Formula; Symmetry; Case; Functional; Remark; Result; experimental value
Pb₂HgSn₃Se₆; C2/m, #12; -; r2SCAN; without LO-TO splitting; highest optical phonon frequency at Γ 186 cm⁻¹; -
Mn₅Ge; Cmmm, #65; -; LDA; -; net spin moment 0.54 Bohr magnetons per atom; -
YOBr; P4/nmm, #129; with the lattice vectors of LaOBr; r2SCAN; -; "mean nearest-neighbour (NN) spacing 2.629 Å; ⟨d_NN⟩ (Y site, 4-fold coordination) 2.292 Å"; -
Mg4Hg2Te3S3; P1; -; LDA; -; computed E_g^dir 1.075 eV; -
Ag₂CoSn; P6₃/mmc, #194; -; r2SCAN; doubtful; net spin moment 0.37 Bohr magnetons per atom; -
Cs2TiBr6; Fm-3m; -; PBEsol; -; V/N 33.3 A^3/atom; -
Ca₂Co₂BSi; Immm, #71; -3% equibiaxial strain in (100); PET-OMAD-S (machine-learned potential); -; V/N 16.8 A^3/atom; -
CdSiN₂; I4̄2d, #122; P = 10 GPa; HSE06; -; computed E_gap 3.31 eV; -
MnCo; Pmma; -; HSE12; without LO-TO splitting; highest optical phonon frequency at Γ 323 cm⁻¹; -
ordered Ga₀.₇₅Al₀.₂₅N; R3̄m, #166; with the lattice vectors of Sc₃AlN₄; LDA; -; computed E_g^dir 0.558 eV; Ga0.75Al0.25N (alloy, P63mc): band gap 3.95 eV (film, 106 nm, 300 K, spectroscopic ellipsometry)
TaB₂; Pmmn, #59; -; BEEF-vdW; without LO-TO splitting; highest optical phonon frequency at Γ 712 cm⁻¹; -
AuMnO₂; C2/m, #12; with the lattice vectors of AgMnO₂; HSE06; -; computed E_gap 1.11 eV; -
Sr₃Al; P4/mmm, #123; -; PBEsol; -; "mean density of states in a window of roughly ±0.2 eV centred on E_F 1.053 states/eV per atom; average Fermi velocity 3.041 10⁵ m/s; Voigt–Reuss–Hill shear modulus 11.50 GPa; isotropic Young's modulus in the Voigt–Reuss–Hill (VRH) scheme 28.49 GPa; elastic stiffness coefficient c11 34.60 GPa; elastic stiffness coefficient c12 8.78 GPa"; -
LaAlSi; P6̄m2, #187; -; HISS; without LO-TO splitting; highest optical phonon frequency at Γ 438 cm⁻¹; LaAlSi (body-centered tetragonal, LaPtGe-type, I41md): highest zone-centre phonon 422 cm⁻¹ (single crystal, 300 K, polarized Raman spectroscopy)
VP; I41md; -; HSE06; -; computed E_gap 0.00 eV; -
Nb₅Pt; C2/m, #12; -; LDA; doubtful: it includes the strain energy of another functional's geometry; formation energy -0.23 eV atom⁻¹; -
ordered Mg₀.₄Zn₀.₆Se; I4/mmm, #139; -; r2SCAN+D3(BJ)-ATM; -; formation energy -0.90 eV atom⁻¹; -
HfTiCu; I4mm; +1.5% uniaxial strain along [100]; PBEsol; without LO-TO splitting; highest optical phonon frequency at Γ 245 cm⁻¹; -
NiSbAs; Pmn21; -; HSE06; -; formation energy -0.28 eV atom⁻¹; -
8H-ZnS; -; P = 3 GPa; DD-RSH-CAM; -; computed E_gap 4.27 eV; ZnS (8H, P63mc) at ambient pressure: band gap 3.83 eV
Bi₂PbSnO₆; R3̄, #148; -; PET-MAD-S 1.6 (machine-learned potential); without LO-TO splitting; highest optical phonon frequency at Γ 605 cm⁻¹; -
SiSnO4; P21/c; -; r2SCAN; -; "Voigt–Reuss–Hill shear modulus 142.8 GPa; isotropic Young's modulus in the Voigt–Reuss–Hill (VRH) scheme 358.3 GPa; Voigt-Reuss-Hill Poisson ratio ν_VRH 0.254; longitudinal acoustic velocity (polycrystalline average) 8.527 km/s; polycrystalline transverse sound velocity 4.896 km/s"; -
Al₃B₂As₅; R3m, #160; -2.4% equibiaxial strain in (101̄0); MS0; -; V/N 18.6 A^3/atom; -
Cs₂AuI; Cmcm, #63; -; WC; -; computed E_gap 1.03 eV; -